DFT results

[r2SCAN] manganese distannide (MnSn₂) [I4/mcm, tetragonal]: m_spin(Mn) = 3.62 Bohr magnetons [experiment: ordered moment 2.33 μB (for Mn)]
[HSE06+D3] Ba2V2Te2O11 [P21/m]: calculated energy gap = 4.6 eV
[PBEsol] 1:2 ordered perovskite barium magnesium tantalate: ΔHf = -3.1 eV atom⁻¹
[HSEsol] Th3P4-type hafnium(IV) nitride: calculated energy gap = 1.9 eV [experiment: band gap 1.8 eV (cubic (c-Hf3N4))]
[r2SCAN-L] marcasite-type ruthenium diantimonide [Pnnm, orthorhombic]: calculated energy gap = 0.1 eV [experiment: band gap 0.29 eV (marcasite, single crystal, electrical resistivity)]
[rev-vdW-DF2] Ru₂MnGe [Fm3̄m, cubic]: a-axis length = 5.969 Å [experiment: a = 5.985 Å (L21, 298 K)]
[revPBE] fergusonite lanthanum niobate: optical dielectric constant = 4.54
[r2SCAN+rVV10] gillespite I (BaFeSi₄O₁₀): modulus of elasticity in shear (isotropic) = 27.7 GPa, polycrystalline Young's modulus E = 75.6 GPa, orientation-averaged Poisson's ratio = 0.364, second-order elastic constant C11 = 159 GPa, second-order elastic constant C12 = 106 GPa, second-order elastic constant C13 = 64.3 GPa
[rev-vdW-DF2] K₃SmGa₃B₁₂S₁₂I [P6₃22, hexagonal]: ΔHf = -0.8 eV atom⁻¹
[PBE0] chalcopyrite cadmium germanium phosphide: calculated minimum direct band gap = 2.31 eV [experiment: band gap 1.72 eV (chalcopyrite)]
[PBE0] molybdenum pentafluoride (MoF₅) [C2/m, monoclinic] (remark: it relaxed far from the starting structure): net magnetization = 0.0 Bohr magnetons per atom
[HSEsol] BaTe₄O₉ [C2/c, monoclinic]: calculated energy gap = 4.3 eV
[PBE0] CsSc(SeO₃)₂ [Pnma, orthorhombic]: calculated minimum direct band gap = 6.68 eV [experiment: optical gap 5.2 eV (298 K, UV-vis diffuse reflectance)]
[B3LYP] Tl3CuNb2Se12 [P21/c] (remark: it relaxed far from the starting structure): a-axis length = 10.368 Å, b = 14.903 Å, c = 17.873 Å, angle β between lattice vectors a and c = 119.54 deg
[r2SCAN, corrected for spin-orbit coupling] Cs₂MgSn₃Se₈ [P2₁2₁2₁, orthorhombic]: calculated energy gap = 1.8 eV [experiment: band gap 1.92 eV (orthorhombic)]
[HISS] Dy₄GaSbS₉ [Aea2, orthorhombic], at the r2SCAN geometry (remark: 4f levels left out): calculated energy gap = 3.5 eV [experiment: band gap 2.58 eV (orthorhombic)]